Simulation summary

Task: estimate the r2SCAN+rVV10 result for ordered SnS1.5Se0.5 (C2/m) ((001) in-plane biaxial strain of +1%).
Answer: calculated lowest direct band-gap energy E_dir 1.153 eV

Task: estimate the r2SCAN+D3(BJ) result for BaP2O4H4 (Ccce) (-0.5% [001] uniaxial strain).
Answer: d_max from P to its first coordination shell 1.512 Å

Task: estimate the EAM (force field) result for CuZr (R-3m) (remark: doubtful: it relaxed to a cell whose proportions differ from the given one's by over 8%).
Answer: cell volume per atom 17.2 Å³ per atom

Task: estimate the DFT (PBEsol) result for CaAu5Pb2 (Immm).
Answer: density of electronic states g(E) within roughly 0.2 eV on either side of the Fermi level 0.325 states/eV per atom, arithmetic mean of the Voigt and Reuss shear moduli 14.84 GPa, VRH Young's modulus 41.69 GPa, VRH Poisson's ratio 0.404, polycrystalline longitudinal elastic wave velocity vl 2.643 km s⁻¹ and speed of sound (shear waves, polycrystal) 1.059 km s⁻¹

Task: estimate the DFT (LDA) result for Y2Ir6Al (C2/m) (on the lattice of Y2Pt6Al).
Answer: density of electronic states g(E) within roughly 0.2 eV on either side of the Fermi level 0.776 states/eV per atom

Q: What does DFT (PBEsol) give for Mg4LaAl3 (P4/mmm) (-3% equibiaxial strain in (100), other strain components zero)?
A: The density of electronic states g(E) within roughly 0.2 eV on either side of the Fermi level is 0.362 states/eV per atom, the strain energy per atom is 16.08 meV atom⁻¹ and the mean in-plane normal stress in the tension-positive convention is -3.920 GPa.

Q: What does hybrid DFT (HSE06) give for Gd2AgZn (P4/mmm) (+2% equibiaxial strain in (001), other strain components zero)?
A: The magnetic moment per atom is 3.83 Bohr magnetons per atom.

Task: estimate the DFT (PBEsol) result for NiCuAl2 (Cmme).
Answer: calculated E_gap 0.00 eV

Q: What does DFT (PBEsol) give for LiIn3P2Te2 (P-4m2)?
A: The elastic stiffness coefficient c13 is 31.08 GPa, the elastic stiffness coefficient c33 is 54.10 GPa, the elastic stiffness coefficient c44 is 12.95 GPa, the VRH Poisson's ratio is 0.332, the polycrystalline longitudinal elastic wave velocity vl is 3.585 km s⁻¹ and the speed of sound (shear waves, polycrystal) is 1.798 km s⁻¹.

Measurements on unstrained RhSn2 (C16, I4/mcm) find a = 6.4, c = 5.64 Å (above 500 C form). Measurements on unstrained RhSn2 (CoGe2 type) find a density of 9.39 g/cm³ (low-temperature form).
Task: estimate the DFT (r2SCAN) result for RhSn2 (I4/mcm) ((110) in-plane biaxial strain of -1%).
Answer: a-axis lattice constant 6.430 Å, lattice parameter c 5.671 Å, volumetric mass density 9.644 g/cc, nearest-neighbor distance averaged over all atoms 2.792 Å, shortest Sn nearest-neighbour distance 2.783 Å and d_max from Sn to its first coordination shell 3.519 Å

Q: What does PET-MAD-S 1.6+D3(BJ) (machine-learned potential) give for C46H54Si2 (P-1) (remark: without LO-TO splitting)?
A: The highest optical phonon frequency at Γ is 3210 cm-1.

In experiments on BiTe (P-3m1), the formation enthalpy is -34 kJ/mol (298 K, EMF of concentration cells).
Q: What does AM05 give for BiTe (Fm-3m)?
A: The formation energy is -0.08 eV atom⁻¹.

Q: What does hybrid DFT (HSE06) give for Y4SeS2 (R-3m)?
A: The formation energy is -1.86 eV atom⁻¹.

Task: estimate the DFT (PBEsol) result for FeNi8Ag2 (C2/m).
Answer: mean distance d_avg of the 12 nearest atoms from the Ag site 2.614 Å

Q: What does r2SCAN+D3(BJ) give for C6H6BFO2 (P21/c) ((010) in-plane biaxial strain of +2%) (remark: doubtful: two programs disagree under rVV10)?
A: The orientationally averaged effective hole mass (harmonic average) is 3.769 mₑ.

Task: estimate the mBEEF result for La3In3Si (Imm2).
Answer: calculated E_gap 0.00 eV